{"formula": "YRh3C", "sg": "Pm-3m", "case": "uniaxial [111] strain of +3%", "xc": "DFT-LDA", "lowest optical phonon at the zone centre (negative if imaginary) [cm⁻¹]": 81.82}
{"formula": "Bi2MnFeO6", "sg": "R3", "xc": "PET-OMat-S (machine-learned potential)", "remark": "without LO-TO splitting", "highest zone-center phonon [cm-1]": 545}
{"formula": "TaCrN2", "sg": "P3m1", "case": "alternating spin-up and spin-down (0001) planes", "xc": "DFT (PBEsol)", "density of states within about 0.4 eV of the Fermi level [states/eV per atom]": 0.571, "largest spin moment on one atom [μB]": 1.395, "energy relative to the ferromagnetic start [meV per Cr atom]": 11.27}
{"formula": "RbK5Cl6", "sg": "C2/m", "case": "+0.75% biaxial strain in the (100) plane", "xc": "PBE+D3", "electron effective mass [m_e]": 0.46}
{"formula": "Cr3Si-type V3Ge", "xc": "DFT-LDA", "volume [Å³/atom]": 13, "expt.": "volume 13.69 Å³/atom (diffraction)"}
{"formula": "TiSn2S3Se3", "sg": "P3m1", "xc": "PBE+D3(BJ)", "remark": "doubtful: the gap is so narrow that the bands may be inverted", "electron effective mass [m_e]": 0.72}
{"formula": "ordered CdSe0.5Te0.5", "sg": "R3m", "case": "(0001) plane strained biaxially by -3%", "xc": "PET-OMat-S (machine-learned potential)", "volume [Å³/atom]": 32}
{"formula": "LaFeO3", "sg": "Imma", "xc": "SevenNet-l3i5 (machine-learned potential)", "volume [Å³/atom]": 13, "expt.": "LaFeO3 (Pnma): volume 12.10 Å³/atom (50 K, diffraction)"}
{"formula": "ordered In0.75Ga0.25Te0.875S0.125", "sg": "Amm2", "case": "pressurized to 2 GPa", "xc": "r2SCAN meta-GGA", "lattice constant a [Å]": 6.824, "lattice constant b [Å]": 11.68, "lattice constant c [Å]": 11.69, "density [g/cm³]": 6.251, "mean distance to the nearest neighbour [Å]": 2.813, "shortest distance from In to its first shell of neighbours [Å]": 2.493}
{"formula": "ScGa3O6", "sg": "R3", "xc": "DFT (PBEsol)", "electron effective mass [m_e]": 0.31}
{"formula": "wurtzite ZnS", "sg": "P63mc", "xc": "PET-OMAD-S (machine-learned potential)", "bulk modulus [GPa]": 75, "expt.": "bulk modulus 76 GPa (single crystal)"}
{"formula": "Cu2O", "sg": "Pn-3m", "case": "uniaxial [001] strain of +1.5%", "xc": "MACE-MPA-0+D3(BJ) (machine-learned potential)", "energy relative to the unstrained cell [meV/atom]": 0.271, "uniaxial stress, positive in tension [GPa]": 0.454}
{"formula": "CaMnBi2", "sg": "P4/nmm", "case": "(110) plane strained biaxially by -3%", "xc": "DFT (PBE)", "density of states within about 0.2 eV of the Fermi level [states/eV per atom]": 0.371, "largest spin moment on one atom [μB]": 3.605, "expt.": "CaMnBi2 (P4/nmm): ordered moment 3.73 μB (for Mn, at 10 K, by neutron diffraction, on a powder)"}
{"formula": "La4MnFe3Si4", "sg": "P-4m2", "xc": "DFT (PBE)", "magnetic moment [μB/atom]": 0.2}
{"formula": "FeNiGe2", "sg": "Pmc2_1", "xc": "PET-OMat-S (machine-learned potential)", "formation energy [eV/atom]": -0.2}
{"formula": "β-AlNi", "xc": "EAM (force field)", "volume [Å³/atom]": 11, "expt.": "volume 11.96 Å³/atom (diffraction)"}
{"formula": "Ag2NiSn", "sg": "F-43m", "case": "-1.5% uniaxial strain along [001], other dimensions held", "xc": "DFT (PBEsol)", "density of states within about 0.2 eV of the Fermi level [states/eV per atom]": 0.407, "mean Fermi velocity [10⁵ m/s]": 8.189, "energy relative to the unstrained cell [meV/atom]": 2.969, "uniaxial stress, positive in tension [GPa]": -2.238}
{"formula": "PtCoPd", "sg": "Imm2", "xc": "PET-OMat-S (machine-learned potential)", "shear modulus (Hill average) [GPa]": 73.52, "Young's modulus (Hill average) [GPa]": 193.5, "Poisson's ratio (Hill average)": 0.316, "longitudinal speed of sound in a polycrystal [km/s]": 4.402, "transverse speed of sound in a polycrystal [km/s]": 2.282, "elastic Debye temperature [K]": 314.5}
{"formula": "GaAl2B3N6", "sg": "P3m1", "case": "+4.5% shear strain between [11-20] and [1-100]", "xc": "mBJ", "electron effective mass [m_e]": 0.68}
{"formula": "CdCoO2", "sg": "P-4m2", "xc": "HSEsol", "remark": "not the ground state", "magnetic moment [μB/atom]": 0.8}
{"formula": "PbGe3", "sg": "P3m1", "xc": "SevenNet-l3i5 (machine-learned potential)", "volume [Å³/atom]": 29}
{"formula": "Hf3CN2", "sg": "C2/m", "case": "C2/m ordered phase, 50% dissimilar pairs", "xc": "AM05", "density of states within about 0.4 eV of the Fermi level [states/eV per atom]": 0.255}
{"formula": "hcp Cd", "case": "(0001) plane strained biaxially by -4.5%", "xc": "r2SCAN meta-GGA", "remark": "without LO-TO splitting", "highest zone-center phonon [cm-1]": 77}
{"formula": "BaCa2Ti3O9", "sg": "Cmmm", "case": "pressurized to 3 GPa", "xc": "r2SCAN meta-GGA", "lattice constant a [Å]": 5.509, "lattice constant b [Å]": 16.45, "lattice constant c [Å]": 3.883, "density [g/cm³]": 4.766, "mean distance to the nearest neighbour [Å]": 2.083, "shortest distance from O to its first shell of neighbours [Å]": 1.915}
{"formula": "ordered BiSbS0.5Te2.5", "case": "sheet", "xc": "DFT (PBE)", "lattice constant a [Å]": 4.315, "lattice constant b [Å]": 7.471, "mean distance to the nearest neighbour [Å]": 2.951, "height between the outermost atoms [Å]": 7.593}
{"formula": "Al8P2As3Sb3", "sg": "P3m1", "case": "+2.4% uniaxial strain along [0001]", "xc": "HSE06@PBE", "computed band gap [eV]": 0.9}
{"formula": "rutile VO2", "sg": "P4_2/mnm", "case": "non-spin-polarized", "xc": "DFT (PBE)", "volume [Å³/atom]": 10, "expt.": "VO2 (P42/mnm): volume 9.77 Å³/atom (diffraction)"}
{"formula": "TlTi5S8", "sg": "C2/m", "case": "(001) plane strained biaxially by +1.2%", "xc": "PET-OMAD-S (machine-learned potential)", "energy relative to the unstrained cell [meV/atom]": 1.830, "mean in-plane stress, positive in tension [GPa]": 1.340}
{"formula": "Ru2RhCoAl4", "sg": "P4/mmm", "xc": "r2SCAN meta-GGA", "remark": "doubtful", "density of states within about 0.2 eV of the Fermi level [states/eV per atom]": 0.352}
{"formula": "Rb2PbCdCl6", "sg": "P4/mmm", "xc": "DFT (PBEsol)", "formation energy [eV/atom]": -1.5}
{"formula": "MoNi2Al", "sg": "Fm-3m", "xc": "DFT-LDA", "volume [Å³/atom]": 12}
{"formula": "Zr2GeSiO8", "sg": "P-4m2", "case": "-1.5% biaxial strain in the (100) plane", "xc": "PBE0@PBE", "computed smallest direct gap [eV]": 7.121}